Calculated properties

1. (110) tetragonal CuNi2Ru2 surface (I4/mmm), film thickness 7.4 Å: DFT-HSE06 theoretical band gap 0.00 eV
2. Ti2Nb3N5 (I4/mmm), (110) surface, 8.6 Å film: DFT-HSE06 theoretical band gap 0.00 eV
3. (100) tetragonal AlGa2NP2 surface (I-4m2), film thickness 7.3 Å: DFT-PBEsol theoretical band gap 0.62 eV
4. Al2CoY, thin (001)-oriented layer, ~14 Å thick: DFT (LDA) theoretical band gap 0.00 eV
5. LaScNi2Si2 (P-3m1), (11-20) surface, 4.1 Å film: DFT-HSE06 theoretical band gap 0.00 eV
6. Au2Bi3 (P63/mmc), (0001) surface, 13.3 Å film: DFT-PBEsol theoretical band gap 0.00 eV
7. (010) monoclinic Sn2SrZn surface (P21/m), film thickness 6.8 Å: HISS theoretical band gap 0.00 eV
8. monoclinic nickel(II) tungstate: DFT-HSE06 (remark: not the ground state) theoretical band gap 3.61 eV; vs lab value: optical gap = 3.0 eV (from a Tauc plot that assumes an indirect gap, at room temperature, by optical absorption, on a platelet of compacted powder)
9. orthorhombic BiLi9Sb2 (Immm): HISS+SOC theoretical band gap 0.86 eV
10. (100) orthorhombic ordered In0.6Al0.4P0.2As0.8 surface (Imm2), film thickness 6.2 Å: DFT-HSE06 theoretical band gap 0.87 eV
11. (0001) hexagonal Fr2RbSb surface (P63/mmc), film thickness 12.0 Å: DFT-HSE06 theoretical band gap 0.46 eV
12. (101) tetragonal AuIn8 surface (I4/mmm), film thickness 8.2 Å: DFT-HSE06 theoretical band gap 0.00 eV
13. KCa2BiO5 (Immm): DD-RSH-CAM theoretical band gap 4.66 eV
14. Li4SrAs2 (R-3m), (11-20) surface, 6.6 Å film: DFT-HSE06 theoretical band gap 1.12 eV
15. RbKC2O2 (Cmcm): SCAN theoretical band gap 2.60 eV
16. CsK3V4N8 (P-4m2): DFT-HSE06 theoretical band gap 1.28 eV
17. La4Y4BiSb3 (I4mm): HISS theoretical band gap 0.00 eV
18. Hf4Zr4MoW3Ir4 (P-43m): DFT-PBEsol theoretical band gap 0.00 eV
19. PdPtSc2, thin (110)-oriented layer, thickness of about 9 Å, with substitution of the outermost Pd by Li: mBEEF theoretical band gap 0.00 eV
20. tetragonal ordered Ga0.2Al0.8Sb (I-4m2): HSE03 theoretical band gap 1.36 eV; vs lab value: Ga0.2Al0.8Sb (alloy, F-43m): band gap = 1.49 eV (300 K, cast ingot, p-type 8.6e17 to 2.8e18 cm-3, optical)
21. cobalt distannide (CoSn2), thin (100)-oriented layer, thickness of about 13 Å, with substitution of the outermost Sn by Sc: DFT-PBEsol theoretical band gap 0.00 eV
22. ilmenite (ferrous titanate): DFT-HSE06 theoretical band gap 1.90 eV
23. monoclinic nickel phosphorus triselenide (NiPSe3) (C2/m): GAM (remark: not the ground state) theoretical band gap 0.00 eV; vs lab value: optical gap = 1.2 eV
24. CoPd (P-6m2), (11-20) surface, 6.6 Å film: DFT-HSE06 theoretical band gap 0.00 eV; vs lab value: bulk Pd0.5Co0.5 (alloy): band gap = 0 eV (metallic, no gap)